DFT results

HLE17 predicts that V2AgO6 (P-1) (at 8 GPa) has a theoretical band gap of 0.00 eV.
WC predicts that AlAuS₂ (P4₂/m, #84) (remark: doubtful: it relaxed to a cell whose proportions differ from the given one's by over 8%) has a theoretical band gap of 2.65 eV.
SCAN+rVV10 predicts that SnPt₆W (P4/mmm, #123) has a theoretical band gap of 0.00 eV.
MS2 gives Al₆Ni₄RhIr (I4mm, #107) a theoretical band gap of 0.00 eV.
MN15 predicts that beta-V₂Mn₂O₇ (C2/m, #12) (-2.4% equibiaxial strain in (001)) (remark: doubtful) has a theoretical band gap of 4.21 eV. Measurements on unstrained V2Mn2O7 (beta, monoclinic thortveitite-like, C2/m) find a band gap of 1.75 eV (powder, UV-vis diffuse reflectance).
GGA-PBEsol predicts that Pb₃Sn₅Si₂ (Imm2, #44) has a theoretical band gap of 0.00 eV.
AM05 gives VNi5 (Cmmm) (+3% uniaxial strain along [001]) a theoretical band gap of 0.00 eV.
WC predicts that Au₃Mo (Pmmn, #59) has a theoretical band gap of 0.00 eV.